Computed values

[r²SCAN+D3(BJ)] TaTe2H in R3m, rhombohedral (remark: doubtful): harmonic mean of the directional hole effective masses = 1.170 m0
[OFR2] HfTaNbCu intermetallic in F-43m, cubic, lattice fixed to that of HfTaNbIr: calculated energy gap = 0.00 eV
[LDA] gold silicide (Au2Si) in Cmcm, orthorhombic: calculated energy gap = 0.00 eV
[r²SCAN] ordered Sr0.5Ca0.5ZnTeO5 in C2, monoclinic: CBM effective mass = 0.37 m0
[LDA] Ca2Ag in I4/mmm: V/N = 27.9 A^3/atom
[PET-OMat-S (machine-learned potential)] ordered SrRu2Si0.5Ge1.5 in Amm2, orthorhombic: V/N = 19.5 A^3/atom
[r²SCAN] MgZrFe4 intermetallic in F-43m, cubic: V/N = 14.4 A^3/atom
[PET-OMAD-S (machine-learned potential)] chalcopyrite copper indium selenide: V/N = 24.1 A^3/atom [lab value: volume 24.24 Å³/atom (diffraction)]